Calculated properties

AlIn₃As₃Sb [Pm, No. 6] by HSE06 hybrid DFT -> theoretical widest gap near the Fermi level 0.646 eV, theoretical gap between filled and empty levels 0.646 eV
GaInCuAgSe₄ [I4̄, No. 82] by HSE06 hybrid DFT -> theoretical widest gap near the Fermi level 1.043 eV, theoretical gap between filled and empty levels 1.043 eV
ordered Cd₀.₅Zn₀.₅S [Cm, No. 8], neutral vacant Cd site (site 2 of 2), 32-atom cell by DFT (PBEsol) (remark: doubtful: the moment doesn't fit the electron count, so bands are partly filled on this k-mesh) -> theoretical widest gap near the Fermi level 1.488 eV, theoretical gap between filled and empty levels 0.000 eV
NaC₂O₂ [P2₁/c, No. 14], N atom occupying an O lattice site (4-fold site), 6.25% N by HSE06 hybrid DFT -> theoretical widest gap near the Fermi level 2.089 eV, theoretical gap between filled and empty levels 2.089 eV, net spin moment of the cell 1 μB, largest spin moment on one atom 0.333 μB
delafossite AgInO2 [R-3m], Tl substituting for In, 1 in 7 by TASK -> theoretical widest gap near the Fermi level 1.117 eV, theoretical gap between filled and empty levels 1.117 eV [experiment: AgInO2 (R-3m): optical gap 2.1 eV (from a Tauc plot, at an unstated temperature, by diffuse reflectance, on a powder)]
MgCdZn2O4 [I-4m2], Hg substituting for Cd, 1 in 5 by HSE06 hybrid DFT -> theoretical widest gap near the Fermi level 1.351 eV, theoretical gap between filled and empty levels 1.351 eV
chalcostibite CuSbS₂, vanadium atom occupying a Sb lattice site, 1 in 8 by TPSSh (remark: doubtful) -> theoretical widest gap near the Fermi level 0.868 eV [experiment: CuSbS2 (Pnma): optical gap 1.4 eV (taken as an indirect edge, at an unstated temperature, by diffuse reflectance, on a powder)]
SnGe₂Si₉ [Cm, No. 8], Mg atom occupying a Sn lattice site, 1 in 4 by HSE06 hybrid DFT -> theoretical widest gap near the Fermi level 0.463 eV, theoretical gap between filled and empty levels 0.463 eV
delafossite YCuO2 [R-3m], Si substituting for O, 1 in 14 by DD-r2SCANH -> theoretical widest gap near the Fermi level 2.462 eV, theoretical gap between filled and empty levels 2.462 eV, net spin moment of the cell 2 μB, largest spin moment on one atom 0.395 μB [experiment: undoped YCuO2 (phase not stated): optical gap 3.5 eV]
In2B25P27 [I-4m2], middle pair by AM05 -> theoretical widest gap near the Fermi level 0.832 eV, theoretical gap between filled and empty levels 0.832 eV
WSTe, neutral vacant S site in a sheet, 36-atom cell by HISS -> theoretical widest gap near the Fermi level 1.464 eV, theoretical gap between filled and empty levels 1.464 eV
Ag₂MgSiS₄ [I4̄2m, No. 121], Bi atom occupying a Si lattice site, 1 in 4 by HSE06 hybrid DFT -> theoretical widest gap near the Fermi level 1.649 eV, theoretical gap between filled and empty levels 0.000 eV
ordered inverse spinel TiZn₂O₄, Ta atom occupying a Ti lattice site, 1 in 4 by DSH -> theoretical widest gap near the Fermi level 2.963 eV, theoretical gap between filled and empty levels 2.109 eV, net spin moment of the cell 1 μB, largest spin moment on one atom 0.686 μB [experiment: undoped TiZn2O4 (cubic inverse spinel, Fd-3m): optical gap 3.44 eV (direct Tauc plot, phase assigned within multiphase powder, diffuse reflectance Tauc plot)]
LiNbO3-type TiNiO₃, As atom occupying an O lattice site, 1 in 24 by r2SCAN+rVV10 (remark: not the ground state) -> theoretical widest gap near the Fermi level 0.680 eV, theoretical gap between filled and empty levels 0.680 eV
GaIn₄P₄As [I4̄m2, No. 119] by DFT (PBEsol) (remark: doubtful: it relaxed to a cell whose proportions differ from the given one's by over 8%) -> theoretical widest gap near the Fermi level 0.422 eV, theoretical gap between filled and empty levels 0.422 eV
Ba2Sn3S8 [C2/m] by CAM-B3LYP -> theoretical widest gap near the Fermi level 4.551 eV, theoretical gap between filled and empty levels 4.551 eV
In₃AgAs₂Te₂ [P4̄m2, No. 115] by B1WC -> theoretical widest gap near the Fermi level 0.418 eV, theoretical gap between filled and empty levels 0.418 eV
ordered Sn₀.₅Ge₀.₅O₂ [Cmmm, No. 65] by r2SCAN+rVV10 -> theoretical widest gap near the Fermi level 1.890 eV, theoretical gap between filled and empty levels 1.890 eV
AlLiTe₂ [I4̄2d, No. 122], Co atom occupying an Al lattice site, 1 in 10 by DFT (PBEsol) (remark: doubtful: the moment doesn't fit the electron count, so bands are partly filled on this k-mesh) -> theoretical widest gap near the Fermi level 1.037 eV, theoretical gap between filled and empty levels 0.000 eV
Al₄Ga₂N₃P₃ [Cm, No. 8], Si atom occupying a Ga lattice site (4-fold site), 1 in 4 by HSE06 hybrid DFT -> theoretical widest gap near the Fermi level 0.857 eV, theoretical gap between filled and empty levels 0.000 eV
Ga₄BAs₅ [I4̄, No. 82], Bi atom occupying an As lattice site (next to 4 Ga), 1 in 15 by DD-r2SCANH -> theoretical widest gap near the Fermi level 1.478 eV, theoretical gap between filled and empty levels 1.478 eV
PtZrS₃Se [P3m1, No. 156] by vdW-DF-cx -> theoretical widest gap near the Fermi level 0.332 eV, theoretical gap between filled and empty levels 0.332 eV
BaLi₂SiSSe₃ [Cm, No. 8], Br atom occupying a Se lattice site (site 1 of 2), 1 in 12 by HSE06 hybrid DFT -> theoretical widest gap near the Fermi level 1.595 eV, theoretical gap between filled and empty levels 1.180 eV, net spin moment of the cell 1 μB, largest spin moment on one atom 0.263 μB
SnZn₂Se₄ [I4̄, No. 82], vanadium atom occupying a Sn lattice site, 1 in 5 by DFT (PBEsol) (remark: doubtful) -> theoretical widest gap near the Fermi level 0.664 eV
NiZrGe half-Heusler by r2SCAN meta-GGA -> theoretical widest gap near the Fermi level 0.814 eV, theoretical gap between filled and empty levels 0.814 eV
Ga₄InTe₇ [Pmn2₁, No. 31], neutral Ga antisite on the Te site (site 4 of 4), 24-atom cell by r2SCAN meta-GGA -> theoretical widest gap near the Fermi level 0.527 eV, theoretical gap between filled and empty levels 0.000 eV
Zr₂Ba₂O₅ [P4/mmm, No. 123] by mTASK -> theoretical widest gap near the Fermi level 2.287 eV, theoretical gap between filled and empty levels 0.000 eV
monoclinic wolframite NbScO₄, Ba atom occupying a Nb lattice site, 1 in 4 by DFT (PBEsol) (remark: doubtful) -> theoretical widest gap near the Fermi level 2.523 eV [experiment: undoped NbScO4 (monoclinic wolframite-type, P2/c): band gap 4.8 eV (powder, UV-vis diffuse reflectance)]
Tl₄Br₃At [Cmmm, No. 65], In atom occupying a Tl lattice site (next to 2 At and 4 Br), 1 in 16 by HSE06 hybrid DFT -> theoretical widest gap near the Fermi level 2.304 eV, theoretical gap between filled and empty levels 2.304 eV
Rb2ReFCl5 [I4mm] by DD-r2SCANH -> theoretical widest gap near the Fermi level 4.958 eV, theoretical gap between filled and empty levels 4.958 eV, largest spin moment on one atom 1.736 μB
NbInO₄ [C2/m, No. 12] by DD-r2SCANH -> theoretical widest gap near the Fermi level 6.043 eV, theoretical gap between filled and empty levels 6.043 eV
CuBa₂TeO₆ [I4/mmm, No. 139] by HSE06 hybrid DFT -> theoretical widest gap near the Fermi level 2.290 eV, theoretical gap between filled and empty levels 2.290 eV, largest spin moment on one atom 0.790 μB